Q: What does PET-OMat-S+D3(BJ) (machine-learned potential) give for ordered AlSe0.5S0.5 in P-6m2 (remark: without LO-TO splitting)?
A: The maximum zone-center phonon frequency (no LO-TO splitting) is 471 cm⁻¹.

Task: estimate the SevenNet-0 (machine-learned potential) result for Ag2TaNbO6 in R-3 (remark: without LO-TO splitting).
Answer: maximum zone-center phonon frequency (no LO-TO splitting) 892 cm⁻¹

Task: estimate the GGA-PBE result for Al5P3As2 in R3m (remark: without LO-TO splitting).
Answer: maximum zone-center phonon frequency (no LO-TO splitting) 446 cm⁻¹

Q: What does GGA-PBEsol give for ScTaO4 in Pnc2 (+0.8% uniaxial strain along [001]) (remark: without LO-TO splitting)?
A: The maximum zone-center phonon frequency (no LO-TO splitting) is 840 cm⁻¹.

Q: What does MACE-MPA-0 (machine-learned potential) give for Ru2CoNiSi8 in C2/m (remark: without LO-TO splitting)?
A: The maximum zone-center phonon frequency (no LO-TO splitting) is 444 cm⁻¹.

Q: What does DFT-LDA give for AuSiAs in F-43m (remark: without LO-TO splitting)?
A: The maximum zone-center phonon frequency (no LO-TO splitting) is 182 cm⁻¹.

Task: estimate the SevenNet-l3i5 (machine-learned potential) result for MgH2SeO5 in C2/c (lattice fixed to that of MgH2SO5) (remark: without LO-TO splitting).
Answer: maximum zone-center phonon frequency (no LO-TO splitting) 3023 cm⁻¹

Task: estimate the SevenNet-0 (machine-learned potential) result for CdZnIn4O8 in F-43m (remark: without LO-TO splitting).
Answer: maximum zone-center phonon frequency (no LO-TO splitting) 587 cm⁻¹

Q: What does GGA-PBEsol give for Ga2CS in P3m1 (+1.2% biaxial strain parallel to (10-10)) (remark: without LO-TO splitting)?
A: The maximum zone-center phonon frequency (no LO-TO splitting) is 626 cm⁻¹.

Q: What does RPBE give for ordered Mg0.5Cd0.5S in R3m (-2% biaxial strain parallel to (0001)) (remark: without LO-TO splitting)?
A: The maximum zone-center phonon frequency (no LO-TO splitting) is 327 cm⁻¹.

Task: estimate the rigid-ion Morse (force field) result for BaSc2ZrO6 in R32 (remark: without LO-TO splitting).
Answer: maximum zone-center phonon frequency (no LO-TO splitting) 851 cm⁻¹

Q: What does SevenNet-0 (machine-learned potential) give for ordered Mg0.75Cd0.25O in Pm-3m (remark: without LO-TO splitting)?
A: The maximum zone-center phonon frequency (no LO-TO splitting) is 523 cm⁻¹.

Task: estimate the r²SCAN+D4 result for ordered Al0.75In0.25As in P-43m (lattice fixed to that of InGa3As4) (remark: without LO-TO splitting).
Answer: maximum zone-center phonon frequency (no LO-TO splitting) 373 cm⁻¹

Q: What does SevenNet-0 (machine-learned potential) give for Rb2ZnSeSO6 in R-3m (remark: without LO-TO splitting)?
A: The maximum zone-center phonon frequency (no LO-TO splitting) is 906 cm⁻¹.

Q: What does SevenNet-l3i5 (machine-learned potential) give for SnCSi6 in P-42m (remark: without LO-TO splitting)?
A: The maximum zone-center phonon frequency (no LO-TO splitting) is 560 cm⁻¹.

Task: estimate the PET-OMAD-S+D3(BJ) (machine-learned potential) result for ZrSSe in P3m1 (+2.4% uniaxial strain along [11-20]) (remark: without LO-TO splitting).
Answer: maximum zone-center phonon frequency (no LO-TO splitting) 317 cm⁻¹

Q: What does PET-OMat-S (machine-learned potential) give for PtCoPd in Imm2 (remark: without LO-TO splitting)?
A: The maximum zone-center phonon frequency (no LO-TO splitting) is 196 cm⁻¹.

Q: What does PBEsol+D3(BJ) give for BiSbSeTe2 in R3m (+3.6% biaxial strain parallel to (0001)) (remark: without LO-TO splitting)?
A: The maximum zone-center phonon frequency (no LO-TO splitting) is 165 cm⁻¹.

Task: estimate the GGA-PBE result for KCuCl2 in P4/mmm (lattice fixed to that of AgCuCl2) (remark: without LO-TO splitting).
Answer: maximum zone-center phonon frequency (no LO-TO splitting) 364 cm⁻¹

Q: What does PET-OMAD-S (machine-learned potential) give for ZrWPBr in Pmm2 (remark: without LO-TO splitting)?
A: The maximum zone-center phonon frequency (no LO-TO splitting) is 406 cm⁻¹.

Task: estimate the GGA-PBEsol result for K2TaBiO6 in Fm-3m (remark: without LO-TO splitting).
Answer: maximum zone-center phonon frequency (no LO-TO splitting) 823 cm⁻¹

Q: What does GGA-PBE give for Al2PAs in P3m1 (on the lattice of Ga2PAs) (remark: without LO-TO splitting)?
A: The maximum zone-center phonon frequency (no LO-TO splitting) is 401 cm⁻¹.

Task: estimate the r2SCAN meta-GGA result for ThTi2O6 in C2/c (uniaxial strain ∥ [010]: -1%) (remark: without LO-TO splitting).
Answer: maximum zone-center phonon frequency (no LO-TO splitting) 734 cm⁻¹
In the lab, unstrained ThTi2O6 (brannerite (monoclinic), C2/m) shows a highest zone-centre phonon of 765 cm⁻¹ (ceramic, Raman spectroscopy).

Q: What does SevenNet-l3i5 (machine-learned potential) give for Th3Si2 in P4/mbm (+2% equibiaxial strain in (100), other strain components zero) (remark: without LO-TO splitting)?
A: The maximum zone-center phonon frequency (no LO-TO splitting) is 273 cm⁻¹.

Task: estimate the rVV10 result for NbFeSb in F-43m (remark: without LO-TO splitting).
Answer: maximum zone-center phonon frequency (no LO-TO splitting) 253 cm⁻¹

Q: What does DFT-LDA give for Cr2Se3 in R-3 (remark: without LO-TO splitting)?
A: The maximum zone-center phonon frequency (no LO-TO splitting) is 273 cm⁻¹.

Task: estimate the GGA-PBE result for TaN in Fm-3m (lattice fixed to that of CrN) (remark: without LO-TO splitting).
Answer: maximum zone-center phonon frequency (no LO-TO splitting) 624 cm⁻¹

Task: estimate the GGA-PBE result for ZnTe in P63mc (remark: without LO-TO splitting).
Answer: maximum zone-center phonon frequency (no LO-TO splitting) 200 cm⁻¹
In experiments on ZnTe (zinc blende, F-43m), the highest zone-centre phonon is 177 cm⁻¹ (single crystal, 300 K, off-resonance Raman).

Q: What does rev-vdW-DF2 give for B2 NiGa in Pm-3m (remark: without LO-TO splitting)?
A: The maximum zone-center phonon frequency (no LO-TO splitting) is 201 cm⁻¹.

Task: estimate the GGA-PBEsol result for SrPbTi2O6 in P4/mmm (remark: without LO-TO splitting).
Answer: maximum zone-center phonon frequency (no LO-TO splitting) 723 cm⁻¹

Q: What does GFN1-xTB (tight binding) give for MoWS4 in P-6m2 (-1% biaxial strain in the (0001) plane) (remark: doubtful: it relaxed to a cell whose proportions differ from the given one's by over 8%; without LO-TO splitting)?
A: The maximum zone-center phonon frequency (no LO-TO splitting) is 451 cm⁻¹.

Task: estimate the MACE-MPA-0 (machine-learned potential) result for ordered AlSb0.75P0.25 in P-43m (remark: without LO-TO splitting).
Answer: maximum zone-center phonon frequency (no LO-TO splitting) 339 cm⁻¹